First-principles data

When rhombohedral Si3H12GaN in #160 is calculated with PET-MAD-S 1.6+D3(BJ) (machine-learned potential), the lowest optical-branch frequency at the BZ center (negative for an imaginary mode) is -163.2 cm^-1.
When LuIn2Ga2N5 in Imm2 is calculated with r2SCAN meta-GGA, the lowest optical-branch frequency at the BZ center (negative for an imaginary mode) is 72.85 cm^-1, the isotropic average of the lattice thermal conductivity tensor at room temperature is 40.66 W/m-K and the directionally averaged lattice thermal conductivity at room temperature without isotope scattering is 41.87 W/m-K.
We ran DFT (PBEsol) on trigonal In2AlNAs2 in #156 (fixed In2AlNSb2 cell) and found that its lowest optical-branch frequency at the BZ center (negative for an imaginary mode) is 47.28 cm^-1.
We ran r2SCAN+SOC on orthorhombic V2Ag in #69 and found that its lowest optical-branch frequency at the BZ center (negative for an imaginary mode) is 58.29 cm^-1.
We ran r2SCAN meta-GGA on hexagonal pentacopper silicide in #189 (-3% uniaxial deformation along [11-20]) and found that its lowest optical-branch frequency at the BZ center (negative for an imaginary mode) is 108.3 cm^-1.
We ran DFT (PBEsol) on tetragonal BaMgO2 in #129 and found that its lowest optical-branch frequency at the BZ center (negative for an imaginary mode) is 81.70 cm^-1, its mean high-frequency relative permittivity is 4.026, its isotropically averaged refractive index n(λ → ∞) is 2.006 and its n_e − n_o is 0.069.
When chalcopyrite-type zinc germanium diphosphide is calculated with DFT (PBEsol), the lowest optical-branch frequency at the BZ center (negative for an imaginary mode) is 92.90 cm^-1.
When monoclinic bismuth selenide chloride in #11 is calculated with SevenNet-0+D3(BJ) (machine-learned potential), the lowest optical-branch frequency at the BZ center (negative for an imaginary mode) is 29.36 cm^-1.
We ran r2SCAN meta-GGA on tetragonal In3AuSb4 in #121 and found that its lowest optical-branch frequency at the BZ center (negative for an imaginary mode) is 37.92 cm^-1.
We ran r2SCAN+rVV10 on orthorhombic plumbous oxide in #62 (under biaxial strain of -2% in the (100) plane) and found that its lowest optical-branch frequency at the BZ center (negative for an imaginary mode) is 16.17 cm^-1.
We ran r2SCAN meta-GGA on Pb4STe3 in C2/m (+1.5% uniaxial strain along [010]) and found that its lowest optical-branch frequency at the BZ center (negative for an imaginary mode) is -40.47 cm^-1.
When monoclinic ordered Zr0.5Ti0.5Te2Br2 in #5 is calculated with BEEF-vdW, the lowest optical-branch frequency at the BZ center (negative for an imaginary mode) is 40.05 cm^-1.
When trigonal PtSeTe in #164 is calculated with HSE06+D3(BJ), the lowest optical-branch frequency at the BZ center (negative for an imaginary mode) is 51.78 cm^-1.
We ran HSE06+D3 on CaMgBiCl in R-3m and found that its lowest optical-branch frequency at the BZ center (negative for an imaginary mode) is 49.31 cm^-1.
When monoclinic sulfuric anhydride in #14 is calculated with HSE06+D3(BJ), the lowest optical-branch frequency at the BZ center (negative for an imaginary mode) is 41.85 cm^-1.
We ran DFT (PBEsol) on monoclinic Sr2GaBiO6 in #12 and found that its lowest optical-branch frequency at the BZ center (negative for an imaginary mode) is 79.39 cm^-1.
When 2H-molybdenum(IV) telluride in #194 (+2% uniaxial deformation along [0001]) is calculated with rVV10, the lowest optical-branch frequency at the BZ center (negative for an imaginary mode) is 19.72 cm^-1, the isotropic average of the lattice thermal conductivity tensor at room temperature is 14.29 W/m-K, the lattice thermal conductivity κ_⊥ (normal to c) at room temperature is 20.68 W/m-K and the directionally averaged lattice thermal conductivity at room temperature without isotope scattering is 15.10 W/m-K. As measured, unstrained MoTe2 (P63/mmc) has a thermal conductivity of 2.5 W/(m K) (single crystal, along c, 300 K, TDTR) and a thermal conductivity of 19 W/(m K) (single crystal, in the basal plane, 300 K, beam-offset TDTR).
When MgSnZn2Te4 in I-4 is calculated with PET-OMAD-S (machine-learned potential), the lowest optical-branch frequency at the BZ center (negative for an imaginary mode) is 26.98 cm^-1.
We ran DFT (PBEsol) on triclinic trizinc divanadate in #2 and found that its lowest optical-branch frequency at the BZ center (negative for an imaginary mode) is 61.70 cm^-1.
When monoclinic Ge3O4 in #14 (+0.75% uniaxial deformation along [001]) is calculated with rVV10, the lowest optical-branch frequency at the BZ center (negative for an imaginary mode) is 95.84 cm^-1.
We ran r2SCAN meta-GGA on orthorhombic Zr2Ni2Sn in #65 (under biaxial strain of +0.75% in the (010) plane) and found that its lowest optical-branch frequency at the BZ center (negative for an imaginary mode) is 90.48 cm^-1.
We ran PET-MAD-S 1.6 (machine-learned potential) on CaSn4 in I4/mmm and found that its lowest optical-branch frequency at the BZ center (negative for an imaginary mode) is -33.25 cm^-1.
We ran DFT (PBEsol) on RbLi2SbBr6 in R-3 (+0.8% biaxial strain in the (0001) plane) and found that its lowest optical-branch frequency at the BZ center (negative for an imaginary mode) is 39.57 cm^-1.
When rhombohedral ordered Mg0.5Hg0.5S0.75Se0.25 in #160 (under biaxial strain of -2% in the (11-20) plane) is calculated with HSE06 hybrid DFT, the lowest optical-branch frequency at the BZ center (negative for an imaginary mode) is 21.70 cm^-1.